Experiment gives KBaFeO3 (Cmce) a volume of 17.81 Å³/atom (diffraction). When potassium barium iron oxide (KBaFeO3) (No. 64) is calculated with r2SCAN+U, the average volume per atom is 17.9 Å³ per atom. When K2Ni3O10As2 (No. 166) is calculated with r2SCAN+U (remark: the magnetic order is undecided), the magnetic moment per atom is 0.10 μB/atom. When Sn3P2S7 (No. 146) is calculated with r2SCAN+rVV10, the ρ is 3.49 g/cm³, the E_hull (compound itself excluded from the hull) is 144 meV/atom and the cohesion energy is 3.55 eV atom⁻¹. When strontium copper oxide (Sr2Cu3O5) (No. 65) is calculated with DFT-r2SCAN, the ρ is 5.63 g/cm³ and the cohesion energy is 4.65 eV atom⁻¹. We ran DFT-r2SCAN on intermetallic Li3ZrPd4 (No. 229) and found that its formation energy from the elements is -0.50 eV atom⁻¹. When intermetallic CsRbK2Pt2 (No. 164) is calculated with r2SCAN+rVV10, the modulus of rigidity is 11.1 GPa and the Young's modulus is 28.2 GPa. When BaAuPb (P-6m2) is calculated with DFT-r2SCAN, the magnetic moment per atom is 0.00 μB/atom. We ran DD-r2SCANH with spin-orbit coupling on cesium mercury cadmium fluoride (Cs2HgCdF6) (No. 225) and found that its calculated bandgap is 6.09 eV. We ran DFT-HSE06 on calcium yttrium zirconium oxide (CaY2ZrO6) (No. 73) and found that its calculated E_g (direct) is 5.32 eV. In the lab, RbB3O5 (P212121) shows a volume of 12.75 Å³/atom (diffraction). We ran r2SCAN+rVV10 on HP-RbB3O5 and found that its average volume per atom is 10.6 Å³ per atom. When K3B12H12Cl (No. 166) is calculated with DFT-r2SCAN, the ρ is 1.58 g/cm³, the E_hull (compound itself excluded from the hull) is 7 meV/atom and the cohesion energy is 4.32 eV atom⁻¹. We ran DFT-PBE on Ti7B10C2 (No. 187) and found that its modulus of rigidity is 238 GPa and its Young's modulus is 541 GPa. When intermetallic La2CdAl3 (No. 25) is calculated with DFT-PBEsol, the formation energy from the elements is -0.42 eV atom⁻¹. We ran DFT-r2SCAN on Sr2SiP4 (No. 122) and found that its magnetic moment per atom is 0.00 μB/atom. When rubidium calcium antimonide (RbCaSb) (No. 129) is calculated with DFT-r2SCAN, the average volume per atom is 41.1 Å³ per atom. When ThP2 (Pnma) is calculated with r2SCAN+rVV10, the formation energy from the elements is -1.25 eV atom⁻¹. When barium palladium hydride (BaPd5H6) (No. 156) is calculated with DFT-r2SCAN, the magnetic moment per atom is 0.00 μB/atom. When thorium platinum silicide (ThPt2Si) (No. 63) is calculated with DFT-r2SCAN, the formation energy from the elements is -1.20 eV atom⁻¹. We ran DFT-r2SCAN on gadolinium iron scandium chloride (Gd2FeSc2Cl4) (No. 9) and found that its formation energy from the elements is -1.54 eV atom⁻¹. When intermetallic Ce3Sc4CuZn2 (No. 123) is calculated with DFT-PBE, the formation energy from the elements is -0.19 eV atom⁻¹. We ran DFT-r2SCAN on ZnMgSeS (No. 156) and found that its ρ is 3.66 g/cm³, its E_hull (compound itself excluded from the hull) is 24 meV/atom and its cohesion energy is 3.41 eV atom⁻¹. When intermetallic BaHg2Zn2 (No. 139) is calculated with DFT-r2SCAN, the average volume per atom is 25.2 Å³ per atom. In experiments on KAuTe (P63/mmc), the volume is 30.36 Å³/atom (diffraction). We ran DFT-r2SCAN on potassium gold telluride (KAuTe) (No. 51) and found that its average volume per atom is 34.1 Å³ per atom. We ran DFT-PBE on calcium lanthanum iridium oxide (Ca3La2Ir3O12) (No. 189) and found that its magnetic moment per atom is 0.03 μB/atom. When barium manganese sulfide (BaMnS4) (No. 122) is calculated with DFT-r2SCAN, the magnetic moment per atom is 0.00 μB/atom. Measurements on ZrNI (FeOCl type, Pmmn) find a density of 5.31 g/cm³ (X-ray density, X-ray powder diffraction). When ZrNI (No. 63) is calculated with r2SCAN+D3, the ρ is 5.55 g/cm³ and the E_hull (compound itself excluded from the hull) is 32 meV/atom. We ran DFT-r2SCAN on calcium yttrium fluoride (CaYF5) (No. 123) and found that its ρ is 4.35 g/cm³, its E_hull (compound itself excluded from the hull) is 128 meV/atom and its cohesion energy is 5.77 eV atom⁻¹. When KAsTe2 (No. 15) is calculated with DFT-r2SCAN, the magnetic moment per atom is 0.00 μB/atom. When bismuth manganese fluoride (BiMnF8) (No. 12) is calculated with r2SCAN+U, the average volume per atom is 13.9 Å³ per atom. We ran DFT-PBE on SrPdIn2 (Cmcm) and found that its average volume per atom is 25.3 Å³ per atom. We ran r2SCAN+U on manganese vanadium oxide (MnVO4) (No. 7) and found that its calculated bandgap is 0.57 eV. When rubidium potassium iron fluoride (Rb2KFeF6) (No. 225) is calculated with spin-polarised G₀W₀@r2SCAN (with PBE+U's spin-orbit coupling added), the splitting between majority- and minority-spin CBMs in r²SCAN-based G0W0 with spin-orbit interaction is 1.66 eV, the fundamental gap from one-shot GW on top of r2SCAN with SOC included is 6.69 eV and the position of the lowest empty d state relative to the CBM from r²SCAN-based G₀W₀ with spin-orbit coupling is 0.00 eV.